Ba2ZrTiO6 (space group Fm-3m); HSE06; computed band-gap energy: 3.82 eV [expt.: Ba2ZrTiO6 (alloy, Pm-3m): band gap = 3.3 eV (diffuse reflectance)]
trigonal Pt3Se4Te2 (space group P3m1), sheet, layer count 2; PBE+D3(BJ) (remark: doubtful); E_vac − EF: 4.79 eV
trigonal In3GaAl2As6 (space group P3m1), substitutional Mg impurity at the In site (Mg_In) (site 3 of 3), 1 of 9 replaced; PBEsol; computed gap between the highest occupied and lowest unoccupied levels: 0.000 eV
rhombohedral LiAsF6 (space group R-3), neutral F interstitial (F_i), cell size N_atoms = 32; HSE06@PBE; computed gap between the highest occupied and lowest unoccupied levels: 4.456 eV; total spin moment ms of the cell: 1 μB; maximum local spin moment: 0.560 μB
tetragonal TiRu2Al (space group P4/mmm), (110) facet, t_film = 6.4 Å; r2SCAN; surface energy per unit area: 2.64 J m⁻²
rhombohedral WS2, sheet, layer count 2; PBE+D3(BJ) (remark: doubtful); VBM depth below vacuum: 5.28 eV [expt.: WS2 (R3m): ionisation energy = 5.74 eV (film, 1 layer)]
MoTe4Br, neutral Te vacancy (site 1 of 4) in a sheet, 36-atom cell; PBEsol; computed max. energy gap near EF: 0.688 eV; computed gap between the highest occupied and lowest unoccupied levels: 0.688 eV
HgZnS2 (space group P3m1), neutral Hg-on-Zn antisite (site 2 of 3), 36-atom cell; PBE; mean radial shift ⟨Δr⟩ of the defect's first neighbours (negative if inward): 0.179 Å; largest displacement magnitude among host-lattice atoms: 0.227 Å
Mg2ZnO3 (space group Immm), (001) surface, 18.1 Å film; PW91; VBM depth below vacuum: 4.10 eV
orthorhombic TaWSi4 (space group Cmmm), (010) facet, t_film = 4.0 Å; PBEsol; surface energy per unit area: 2.51 J m⁻²
ZB GaAs, (110) facet, t_film = 16.3 Å; revPBE+D3; VBM depth below vacuum: 4.72 eV [expt.: ionisation energy = 5.5 eV (zinc blende, single crystal, (110) face, cleaved in UHV)]
ferroelectric LiNbO3 (space group R3c); SevenNet-0 (machine-learned potential); volume: 11.1 Å³/atom [expt.: volume = 10.61 Å³/atom (293 K, diffraction)]
orthorhombic CrMoCN (space group Pmm2), neutral Mo-on-Cr antisite defect (Mo_Cr), cell size N_atoms = 32; PBE; mean radial shift ⟨Δr⟩ of the defect's first neighbours (negative if inward): 0.038 Å; largest displacement magnitude among host-lattice atoms: 0.040 Å
monoclinic Cd4ZnHgTe6 (space group Pm); r2SCAN; formation energy from the elements: -0.49 eV/atom
orthorhombic TiGeO4 (space group Cmmm), (010) facet, t_film = 6.4 Å; HSE06; computed minimum direct energy gap: 3.365 eV
rhombohedral Bi2Te2Se (space group R-3m), sheet, layer count 2; PBE0@PBE; electron affinity χ: 4.26 eV
monoclinic GeSiO4 (space group P2_1), (001) facet, t_film = 7.0 Å; PBE+D3; VBM depth below vacuum: 8.01 eV
hexagonal InS (space group P-6m2), sheet, layer count 3; rev-vdW-DF2; electron affinity χ: 5.12 eV
monoclinic PtPdTe2S2 (space group Pm), substitutional Cl impurity at the S site (Cl_S) (next to 2 Pd and 1 Pt), 1 of 8 replaced; rev-vdW-DF2; energy of substitution: -0.08 eV
orthorhombic In2PBr (space group Pmn2_1); PET-OMat-S+D3(BJ) (machine-learned potential) (remark: without LO-TO splitting); highest phonon wavenumber at q = 0 (without LO–TO splitting): 273 1/cm
rhombohedral La2GaAlO6 (space group R-3), (11-20) facet, t_film = 10.8 Å; PBE+D3(BJ) (remark: doubtful: it includes the strain energy of another functional's geometry); surface energy per unit area: 1.54 J m⁻²
monoclinic BiSbTe3 (space group C2/m), sheet, number of layers: 1; HSE06@PBE; VBM depth below vacuum: 5.26 eV
LiHg3 (space group P63/mmc), Cu substituting for Li, under +1.2% of biaxial strain in the (0001) plane, 1 in 6; optB88-vdW (remark: doubtful: it includes the strain energy of another functional's geometry); energy of substitution: 1.49 eV
monoclinic W2SeS3 (space group Cm); GFN1-xTB (tight binding); volume: 17.3 Å³/atom
trigonal GaAl2Sb3 (space group P3m1), (11-20) facet, t_film = 4.3 Å; SCAN; VBM depth below vacuum: 5.22 eV
LiAg, (001) film, about 9 Å thick; PBEsol; E_vac − EF: 3.38 eV
cubic NiSi2 (space group Fm-3m); PBE (remark: doubtful: it includes the strain energy of another functional's geometry); formation energy from the elements: -0.34 eV/atom [expt.: formation enthalpy = -94.2 kJ/mol (298 K)]
monoclinic WMoO6 (space group Pm), sheet, number of layers: 1; rev-vdW-DF2; cleavage energy: 0.30 J m⁻²
monoclinic HfTiWVO8 (space group Pm); PBEsol (remark: doubtful: the cell and its end members may not have kept one structure); HfTi2VO8–HfW2VO8 mixing energy (Pm endmembers as reference): -9.521 meV/atom
AuCuIn8 (space group C222); AM05; N(E) within ~0.2 eV of EF: 0.386 states/eV per atom
orthorhombic Na2TeO3 (space group Pma2), (100) facet, t_film = 15.9 Å; PBE; electron affinity χ: 1.53 eV
MgCdTe2 (space group I-42d), (110) surface, 4.6 Å film; PBEsol; VBM depth below vacuum: 5.68 eV